Simulation summary

Crystal  Symmetry  Case  observed  Theory  Remark  Result
WTe2  -  sheet  -  PBE  -  electron affinity 3.46 eV
(11-20)-oriented trigonal ordered In₀.₅Ga₀.₅Sb surface  P3m1, No. 156  film 4.5 angstroms in thickness  bulk In0.5Ga0.5Sb (alloy, F-43m): band gap = 0.43 eV  RPBE  -  calculated smallest direct gap 1.333 eV
trigonal InGaSSe  P3m1, No. 156  neutral In monovacancy (next to 1 In and 3 S), simulation box of 48 atoms  -  r2SCAN+rVV10  doubtful: the moment doesn't fit the electron count, so bands are partly filled on this k-mesh  net spin moment of the cell 0.625 μB; largest spin moment on one atom 0.038 μB
rhombohedral ordered Mg₀.₅Zn₀.₅O  R-3m, No. 166  neutral Zn monovacancy, -1.6% biaxial strain in the (0001) plane (cubic {111}), 28-atom supercell, referenced to the pure elements  -  LAK  doubtful: it includes the strain energy of another functional's geometry  formation energy 5.43 eV
monoclinic InGa₂AlSb₄  Cm, No. 8  -  -  LDA  -  volume 29.1 Å³/atom
WGeSi  I4mm  (100) surface, 6.6 Å film  -  PBE  -  density of states within about 0.2 eV of the Fermi level 0.765 states/eV per atom
hexagonal MoN  P6₃/mmc, No. 194  neutral Mo monovacancy (site 1 of 2), simulation box of 32 atoms  -  LDA  -  density of states within about 0.4 eV of the Fermi level 0.396 states/eV per atom
W2MoSi6  C222  -  -  HSEsol  -  calculated smallest direct gap 1.030 eV
tetragonal Li₂FeNiO₄  I-4m2, No. 119  -  -  HSE06  -  largest spin moment on one atom 3.857 μB
monoclinic Sc₃InAlN₅  Cm, No. 8  C on the N site (next to 1 In and 5 Sc), substituted fraction x = 1/15  -  r2SCAN  -  lattice constant a 10.50 Å; lattice constant b 3.163 Å; lattice constant c 7.718 Å; mean distance from the doped site to its 6 nearest neighbours 2.264 Å; change in volume per atom 0.873 %
monoclinic In₂Al₃Ga₃N₂As₆  C2, No. 5  -  -  PET-OMAD-S (machine-learned potential)  -  formation energy -0.30 eV/atom
(101)-oriented tetragonal Ni₂B surface  I4/mcm, No. 140  film 4.9 angstroms in thickness  -  PBE  -  mean distance to the nearest neighbour 2.048 Å; distance between the film's outermost nuclei 3.537 Å; shortest distance between two atoms 2.046 Å
SD-Li₂PNO₂  -  neutral N monovacancy, 48-atom host supercell, chemical potentials taken from the elemental phases  -  PBE+D3  doubtful: it includes the strain energy of another functional's geometry  formation energy 4.12 eV
D019 WIr₃  -  Mo on the W site, substituted fraction x = 1/6  -  SevenNet-0 (machine-learned potential)  -  substitution energy -0.01 eV
(100)-oriented tetragonal GaSn surface  I-4m2, No. 119  film 11.1 angstroms in thickness  -  PBE  -  work function 4.09 eV
ZrTe2  P-3m1  sheet, 2 layers  -  PBE+D3(BJ)  -  mean distance to the nearest neighbour 2.885 Å; height between the outermost atoms 10.25 Å; mean spacing of the layers 6.586 Å
NbS2  P63mc  sheet, 1 layer  -  PBE+D3(BJ)  -  work function 5.30 eV
tetragonal RhAl₂  P4/mmm, No. 123  -  -  PBE  -  density of states within about 0.4 eV of the Fermi level 0.390 states/eV per atom
monoclinic ordered Sn₀.₇₅Ge₀.₂₅O  P2₁, No. 4  two-dimensional (2D) nanosheet, 2-layer slab  -  revTPSS  doubtful  electron affinity 2.91 eV
HfTe₂  -  neutral Hf monovacancy in a sheet, Te-rich limit, 36-atom supercell  -  LDA  doubtful: it includes the strain energy of another functional's geometry  formation energy 2.29 eV
(110)-oriented half-Heusler TiNiSi surface  -  film 5.9 angstroms in thickness  -  PET-MAD-S 1.6 (machine-learned potential)  -  surface energy 2.54 J/m2
(110)-oriented orthorhombic CsYHgSe₃ surface  Cmcm, No. 63  film 4.1 angstroms in thickness  -  r2SCAN  -  surface energy 0.45 J/m2
α-SnO  P4/nmm, No. 129  two-dimensional (2D) nanosheet, 3-layer slab  -  PBE+D3(BJ)  -  cleavage energy 0.59 J/m2
hexagonal YGa₂  P6/mmm, No. 191  -  -  r2SCAN  -  density of states within about 0.4 eV of the Fermi level 0.359 states/eV per atom
TaMoS2Se2  P-6m2  As substituting for S, 1 in 8  -  PBE  doubtful: it includes the strain energy of another functional's geometry  substitution energy 1.45 eV
(001)-oriented cubic Si₂C surface  Fd-3m, No. 227  film 4.0 angstroms in thickness  -  r2SCAN  -  surface energy 0.65 J/m2
RhCo  Amm2  Mn substituting for Co, under -1.2% of biaxial strain in the (10-10) plane, 1 in 16  -  PBEsol  -  substitution energy -0.02 eV
trigonal InAuCuSb  P3m1, No. 156  -  -  PET-OMat-S (machine-learned potential)  -  elastic constant C44 32.22 GPa; Poisson's ratio (Hill average) 0.371; longitudinal speed of sound in a polycrystal 3.349 km/s; transverse speed of sound in a polycrystal 1.516 km/s; elastic Debye temperature 183.8 K
(110)-oriented tetragonal LaC₂ surface  -  film 8.4 angstroms in thickness  -  LDA  -  work function 2.88 eV
monoclinic In₂Ga₂AlSb₅  Cm, No. 8  -  -  PBEsol+D3(BJ)  -  calculated band gap 0.00 eV
L10 CuPd  -  -  CuPd (Pm-3m): band gap = 0 eV (metallic, no gap)  WC  -  calculated band gap 0.00 eV
(11-20)-oriented trigonal Al₃NPAs surface  P3m1, No. 156  film 5.5 angstroms in thickness  -  WC  -  electron affinity 4.58 eV